When monoclinic CuAs<sub>2</sub> in No. 14 is calculated with derived from HSE06, and from the study of doping limits (r2SCAN, against HSE06's band edges), the energy difference between the n-type and p-type doping limits is 1.29 eV.
When the (010) surface of Cu2GeTe3 in Imm2 (slab: large) is calculated with BEEF-vdW, on RPBE's structures, the adsorption energy ΔE_H calculated with the BEEF-vdW functional is 0.56 eV.
We ran r2SCAN+rVV10 on orthorhombic Lu<sub>3</sub>GeSe<sub>2</sub>(103) in No. 71 and found that its surface energy σ is 0.91 J/m².
We ran r2SCAN meta-GGA on tetragonal CoNi<sub>6</sub>Al in No. 123 and found that its calculated energy band gap is 0.00 eV.
When orthorhombic silicon triboride in No. 74 is calculated with r2SCAN+rVV10, the density ρ is 2.47 g/cm3, the energy relative to competing phases is -43 meV per atom and the cohesive energy of the solid is 5.97 eV atom⁻¹. In the lab, it shows a density of 2.52 g/cm³ (orthorhombic).
We ran r2SCAN meta-GGA on spinel MgGa2O4 in Fd-3m and found that its cell volume per atom is 10.4 Å^3/atom.
We ran r2SCAN+rVV10 on ScAlCO in P63mc and found that its calculated energy band gap is 1.49 eV.
When monoclinic K<sub>3</sub>Ag<sub>2</sub> in No. 15 is calculated with r2SCAN meta-GGA, the net magnetization is 0.00 μ_B/atom.
We ran r2SCAN+rVV10 on tetragonal Al<sub>4</sub>SnSb<sub>2</sub>Te in No. 121 and found that its cell volume per atom is 29.6 Å^3/atom.
When rhombohedral arsenic(III) telluride is calculated with r2SCAN+rVV10, the cell volume per atom is 28.3 Å^3/atom. Experiment gives As2Te3 (C2/m) a volume of 28.35 Å³/atom (300 K, diffraction).
When orthorhombic TiMoTc(111) in No. 63 is calculated with r2SCAN+rVV10, the surface energy σ is 3.45 J/m².
When CdZnTe2 in I-42d is calculated with DD-r2SCANH with spin-orbit coupling, the calculated energy band gap is 1.84 eV.
When SnW7Si16O48 in C2 is calculated with r2SCAN+U, the cell volume per atom is 12.3 Å^3/atom.
We ran RPBE against the same mixture relaxed again on tetragonal LaRuGe in No. 129 (compare: mixture) and found that its RPBE energy relative to the mixture of competing phases is -30 meV per atom.
When Y12Ni6Cd in Im-3 is calculated with r2SCAN meta-GGA (remark: the magnetic order is undecided), the highest magnetic moment on any atom is 0.08 μ_B, the net magnetization is 0.05 T and the Fermi-level spin polarization magnitude is 3 %.
When monoclinic Sc<sub>3</sub>Te<sub>2</sub>S<sub>2</sub> in No. 12 is calculated with r2SCAN+rVV10, the bulk elastic modulus is 63 GPa.
We ran r2SCAN meta-GGA on triclinic Co<sub>3</sub>Sn<sub>2</sub>Si in No. 1 and found that its net magnetization is 0.00 μ_B/atom.
When Mo2GaC MAX phase in P63/mmc is calculated with GGA-PBEsol, the formation energy is -0.19 eV atom⁻¹.
We ran GGA-PBEsol on a F interstitial defect (F<sub>i</sub>) in monoclinic Zr<sub>8</sub>CO<sub>3</sub> in No. 12 and found that its F–host binding energy for a single guest atom is 3.76 eV, its ΔV<sub>rel</sub>(F_i) is 7.6 Å^3 and its difference in total cell magnetic moment (with minus without one interstitial F atom) is 0.00 μ_B.
We ran HSE06+D3 on trigonal HgGeTe in No. 156 and found that its calculated energy band gap is 0.00 eV.
When triclinic ZrTi<sub>7</sub>O<sub>16</sub> in No. 1 is calculated with r2SCANh, the calculated minimum vertical gap between the valence and conduction bands is 3.73 eV, the calculated band gap in the presence of spin-orbit coupling is 3.73 eV, the density ρ is 4.31 g/cm3 and the energy relative to competing phases is 22 meV per atom.
We ran r2SCAN meta-GGA on hexagonal MnAl<sub>3</sub>(11-20) in No. 187 and found that its surface energy σ is 1.38 J/m².
When tetragonal CuBe<sub>2</sub>GaSe<sub>4</sub> in No. 121 is calculated with r2SCAN+rVV10, the calculated minimum vertical gap between the valence and conduction bands is 2.12 eV.
When the (100) surface of Ba2Rh2Sn in C2/c is calculated with r2SCAN meta-GGA, the surface energy σ is 0.66 J/m².
We ran r2SCAN meta-GGA on SnGe2O6 in C2/c (remark: without LO-TO splitting) and found that its highest-frequency Γ mode without LO–TO splitting is 983 1/cm.
We ran RPBE on tetragonal Ru<sub>2</sub>TaIn(001) in No. 123 and found that its DFT (RPBE) adsorption energy for H* is -0.42 eV.
We ran phonons at Γ and the response to a field (r2SCAN+rVV10) on Pb2Ti3O8 in C2/m (temperature: 300, carriers: electrons, doping: 19) and found that its static dielectric constant used in AMSET is 52.4 and its ħω_po is 60 meV.
We ran HSE06 hybrid DFT on orthorhombic La<sub>2</sub>MgO<sub>4</sub> in No. 64 and found that its formation energy is -3.26 eV atom⁻¹.
When orthorhombic Rb<sub>2</sub>Zn<sub>3</sub>GeP<sub>4</sub> in No. 21 is calculated with r2SCAN+rVV10, the formation energy is -0.40 eV atom⁻¹.
When a N interstitial defect (N<sub>i</sub>) in 8H-silicon carbide is calculated with the study of a defect in DD-RSH-CAM (with r2SCAN's lattice and size correction), the DD-RSH-CAM donor transition level below the conduction band minimum is 1.69 eV, the defect acceptor level above the VBM (DD-RSH-CAM) is 2.41 eV and the DD-RSH-CAM depth of the defect's deepest level from the nearer band edge is 1.20 eV.
When HfZr32Te31 in Cm is calculated with r2SCAN meta-GGA, the highest magnetic moment on any atom is 0.48 μ_B, the net magnetization is 0.00 T, the Fermi-level spin polarization magnitude is 0.00 % and the energy of the lowest non-ferromagnetic order relative to the ferromagnetic state is -8 meV per magnetic atom.
We ran r2SCAN meta-GGA on MgCu2-type lanthanum dialuminide and found that its shear modulus is 48 GPa and its Young's modulus of elasticity is 118 GPa.